Calculated properties

[GGA-PBEsol] niobium(II) oxide in Pm3̄m, no. 221, at 1.5 GPa: incompressibility = 273 GPa
[r²SCAN] Hf₂N₄NbZr in I4̄m2, no. 119: incompressibility = 283 GPa
[GGA-PBEsol] α-N₂SZr₂: incompressibility = 170 GPa
[PET-MAD-S 1.6 (machine-learned potential)] Al₃AsSb₂ in I4̄m2, no. 119: incompressibility = 55 GPa
[GGA-PBEsol] hexagonal trilithium phosphide: incompressibility = 41 GPa [experimental value: bulk modulus 30 GPa (hexagonal Na3As-type, powder, 300 K, XRD pressure-volume data)]
[GGA-PBEsol] zinc-blende aluminium arsenide, -1% uniaxial strain along [001]: incompressibility = 73 GPa [experimental value: unstrained AlAs (zincblende, F-43m): bulk modulus 74 GPa]
[r²SCAN] RuSc in Pm3̄m, no. 221, on the lattice of TiRu: incompressibility = 242 GPa
[DFT-LDA] ordered NaI₀.₂₅Br₀.₇₅ in Pm3̄m, no. 221: incompressibility = 25 GPa
[DFT-LDA] fluorite-type SrCl2 in Fm-3m: incompressibility = 44 GPa [experimental value: bulk modulus 36.81 GPa (fluorite, 298 K, adiabatic, from single-crystal constants, Brillouin scattering elastic constants)]
[GGA-PBEsol] rock-salt YN in Fm-3m: incompressibility = 171 GPa
[DFT-LDA] bcc vanadium metal, at 12 GPa: incompressibility = 252 GPa [experimental value: V (bcc, Im-3m) at ambient pressure: bulk modulus 155 GPa (single crystal, 300 K, adiabatic)]
[PET-OMAD-S (machine-learned potential)] AgGa₂Ti in P4/mmm, no. 123: incompressibility = 107 GPa
[GGA-PBE] FHNa₂ in P4/mmm, no. 123: incompressibility = 33 GPa
[DFT-LDA] AuGaLi₂ in F4̄3m, no. 216: incompressibility = 79 GPa
[PET-OMAD-S (machine-learned potential)] Ag₂InMg in Fm3̄m, no. 225: incompressibility = 76 GPa
[GGA-PBEsol] cobalt monogermanide in Pm3̄m, no. 221: incompressibility = 174 GPa